Computed values

NbCrPt₆ (#123), neutral point defect Hᵢ, 32-atom cell by GGA-PBEsol => density of states within about 0.4 eV of the Fermi level 0.740 states/eV per atom, spin polarisation near the Fermi level 54.77 %, net spin moment of the cell 14.68 μB, largest spin moment on one atom 3.231 μB
FrScSe₂ (#194), point defect Rb_Fr, 1 in 8 by HSE => calculated widest gap near the Fermi level 2.243 eV, calculated gap between filled and empty levels 2.243 eV
CaPtAs (#26), point defect Sc_Ca (next to 4 As and 6 Pt), 1 in 8 by HSE => calculated gap between filled and empty levels 0.000 eV
La₃Si₂C₂ (#139), (1 0 0) surface, 3.8 Å film by vdW-DF3-opt1 => calculated band gap 0.0 eV
RbTlI₂ (#166), (101̄0) surface, 8.7 Å film by HSE => electron affinity 2.4 eV
Ni₃Cu₇ (#12) by HSE => density of states within about 0.2 eV of the Fermi level 0.280 states/eV per atom
Cs₂HgF₆ (#225), (1 1 0) surface, 9.6 Å film by r²SCAN => mean distance to the nearest neighbour 2.305 Å, distance between the film's outermost nuclei 9.073 Å, shortest distance between two atoms 2.035 Å
Ga₂AlNP₂ (#119), (1 0 0) surface, 3.6 Å film by SOGGA (remark: doubtful: it includes the strain energy of another functional's geometry) => surface energy 0.7 J/m2
silicon dioxide (#12) by SevenNet-0 (machine-learned potential) => bulk modulus 222 GPa; vs measured: SiO2 (P42/mnm): bulk modulus 316.1 GPa (single crystal, Hill average of measured single-crystal constants)
CoPt₂Ni₄, (100) slab, about 8 Å thick (on the ordered crystal's own axes), with Fe for the outermost Pt by HSE => density of states within about 0.2 eV of the Fermi level 0.300 states/eV per atom, spin polarisation near the Fermi level -25.67 %, largest spin moment on one atom 3.375 μB
HfTiN (#156), neutral point defect Ti_Hf, 27-atom cell, from the pure elements by SG4 (remark: doubtful: it includes the strain energy of another functional's geometry) => formation energy 0.0 eV
Ti₂AlO₅ (#63) by SevenNet-0 (machine-learned potential) => volume 11 Å³/atom
Ta₃NbRu₁₂ (#229) by HSE => volume 14 Å³/atom
CrTiCN (#99), (1 0 0) surface, 10.3 Å film by PBEsol+DMFT => largest lasting moment of a d shell in the paramagnet 2.520 μB, largest instantaneous moment of a d shell 2.852 μB
ScPtAl (#62), (0 0 1) surface, 11.3 Å film by HSE12s+SOC => density of states within about 0.2 eV of the Fermi level 0.481 states/eV per atom
ThOHCl (#166), ultrathin sheet, 3 layers by r2SCAN+D3(BJ) => cleavage energy 0.2 J/m2